Simulation summary

Mg$_{3}$O$_{2}$S (P-3m1) by SevenNet-0 (machine-learned potential) → lowest optical phonon frequency at Γ (imaginary shown as negative) 145.5 1/cm
Fe$_{3}$CoMnNi (P4mm), applied [001]–[110] shear of +2.4% by optB88-vdW (remark: doubtful) → near-Fermi-level density of states (DOS, window half-width ≈ 0.2 eV) 1.229 states/eV per atom, near-E$_{F}$ spin polarization 14.54 %, largest local magnetic moment (spin contribution) 2.118 μB
monoclinic zirconia, ε = +2% along [001], all other strain components zero by rigid-ion Morse (force field) → elastic strain energy 3.500 meV atom⁻¹, tension-positive uniaxial stress 4.790 GPa
YAlN$_{2}$ (C2/m) by PET-OMAD-S (machine-learned potential) → bulk modulus 129 GPa
MoZrSe$_{4}$ (P-6m2), +2% (0001) biaxial strain by rev-vdW-DF2 → out-of-plane strain ε$_{⊥}$ for the (0001) orientation -1.141 %
B20 manganese monosilicide by PBE → atomic volume 11.5 Å³ per atom [experiment: volume = 11.82 Å³/atom (diffraction)]
Li$_{4}$TeO$_{5}$ (P-1), -4.5% (010) biaxial strain by PBEsol → out-of-plane strain ε$_{⊥}$ for the (010) orientation 4.245 %
Ca2SiO4 (P63mc) by SevenNet-0 (machine-learned potential) → atomic volume 14.3 Å³ per atom [experiment: Ca2SiO4 (P21/c): volume = 12.24 Å³/atom (diffraction)]